DFT results

We ran PBEsol+SOC on CrAu4 (C2/m) (+4.5% biaxial strain in the (001) plane, other dimensions held) and found that its DOS within ~0.4 eV of E_F is 0.506 states/eV per atom, its maximum atom-resolved spin moment is 3.560 μB and its magnitude of the largest atomic orbital magnetic moment is 0.030 μB. In experiments on unstrained CrAu4 (Au4X structure, I4/m), the ordered moment is 3.2 μB (for Cr, literature magnetic measurement).
We ran PET-OMat-S (machine-learned potential) on CsAgHfF6 (#149) and found that its lowest ω_opt(Γ) (< 0 if imaginary) is 29.92 cm-1.
When Zr3Te (#123) is calculated with HSE06 (remark: doubtful: it includes the strain energy of another functional's geometry), the E_form is 0.25 eV/atom.
When WMoCoAl (#216) is calculated with MACE-MPA-0 (machine-learned potential) (remark: without LO-TO splitting), the highest Γ-point phonon frequency is 291 cm-1.